{"compound": "BaLaCoRuO6", "space_group": "I-4, tetragonal", "method": "MACE-MPA-0 (machine-learned potential)", "atomic volume [Å3/atom]": 13.1}
{"compound": "K3Mg2F7", "space_group": "I4/mmm, tetragonal", "system": "-2% (001) biaxial strain", "method": "PBEsol", "atomic volume [Å3/atom]": 13.5}
{"compound": "LaMnP2", "space_group": "R-3m, rhombohedral", "method": "PBEsol", "atomic volume [Å3/atom]": 17.7}
{"compound": "AuCuIn", "space_group": "P-6m2", "method": "PET-OMat-S (machine-learned potential)", "atomic volume [Å3/atom]": 17.9}
{"compound": "PdPt4Ni3", "space_group": "I4/mmm, tetragonal", "system": "+1% (110) biaxial strain", "method": "EAM (force field)", "atomic volume [Å3/atom]": 13.3}
{"compound": "LaFCl2", "space_group": "P6_3/mmc, hexagonal", "method": "r2SCAN+D3(BJ)", "atomic volume [Å3/atom]": 23.9}
{"compound": "LuMn2Sn2", "space_group": "I4/mmm, tetragonal", "system": "-4.5% (100) biaxial strain", "method": "PBEsol", "remark": "not the ground state", "atomic volume [Å3/atom]": 19.6}
{"compound": "Y2Re2CSi2", "space_group": "C2/m, monoclinic", "method": "MACE-MPA-0 (machine-learned potential)", "atomic volume [Å3/atom]": 17.0}
{"compound": "ordered Zn0.5Cd0.5Sb4", "space_group": "P-1, triclinic", "method": "PBEsol", "atomic volume [Å3/atom]": 29.3}
{"compound": "Sc4SeTe2", "space_group": "R-3m, rhombohedral", "system": "-1% (11-20) biaxial strain", "method": "PBEsol", "atomic volume [Å3/atom]": 23.2}
{"compound": "ZnHg6Te7", "space_group": "R3m, rhombohedral", "method": "PBEsol", "atomic volume [Å3/atom]": 33.7}
{"compound": "Nb4Mn4Ni4Zn3Ga", "space_group": "P-43m, cubic", "method": "MACE-MPA-0 (machine-learned potential)", "atomic volume [Å3/atom]": 13.8}
{"compound": "Cr3B4", "space_group": "Immm, orthorhombic", "system": "under 4 GPa pressure", "method": "PBEsol", "atomic volume [Å3/atom]": 7.7, "expt.": "Cr3B4 (Immm) at ambient pressure: volume = 8.20 Å³/atom (diffraction)"}
{"compound": "CoNi4Al5", "space_group": "P3m1, trigonal", "system": "under 2 GPa pressure", "method": "EAM (force field)", "remark": "doubtful: it relaxed to a cell whose proportions differ from the given one's by over 8%", "atomic volume [Å3/atom]": 13.3}
{"compound": "C3H5N9", "space_group": "P-1, triclinic", "system": "+1.5% (001) biaxial strain", "method": "HSE06+D3", "atomic volume [Å3/atom]": 10.0, "expt.": "unstrained C3H5N9 (P-1): volume = 9.92 Å³/atom (150 K, diffraction)"}
{"compound": "TiSn3S6Se2", "space_group": "C2", "system": "at 0.5 GPa", "method": "r2SCAN", "atomic volume [Å3/atom]": 23.5}
{"compound": "Ca2FeNi3P4", "space_group": "P-4m2, tetragonal", "method": "PBEsol", "remark": "not the ground state", "atomic volume [Å3/atom]": 14.0}
{"compound": "TaCo2", "space_group": "Fd-3m, cubic", "system": "FM", "method": "PBEsol", "atomic volume [Å3/atom]": 12.2, "expt.": "TaCo2 (Fd-3m): volume = 12.59 Å³/atom (diffraction)"}
{"compound": "Ru2Co11NiZn2", "space_group": "I4/mmm, tetragonal", "system": "-1% (001) biaxial strain", "method": "PBEsol", "atomic volume [Å3/atom]": 10.9}
{"compound": "In4Te3", "space_group": "Pnnm, orthorhombic", "system": "-1.5% (100) biaxial strain", "method": "PET-OMat-S+D3(BJ) (machine-learned potential)", "atomic volume [Å3/atom]": 30.9, "expt.": "unstrained In4Te3 (Pnnm): volume = 31.62 Å³/atom (diffraction)"}
{"compound": "RbTe", "space_group": "P-62m, hexagonal", "system": "under 0.5 GPa pressure", "method": "r2SCAN", "atomic volume [Å3/atom]": 46.8}
{"compound": "LuScCu2O2Se2", "space_group": "P4mm, tetragonal", "system": "uniaxial strain ε = -4.5% along [110]", "method": "SevenNet-0+D3(BJ) (machine-learned potential)", "atomic volume [Å3/atom]": 14.5}
{"compound": "KLiCdO2", "space_group": "C2/m, monoclinic", "method": "LDA", "atomic volume [Å3/atom]": 14.4}
{"compound": "Rb2CaMgSb2", "space_group": "I4mm, tetragonal", "method": "HSE06", "atomic volume [Å3/atom]": 37.7}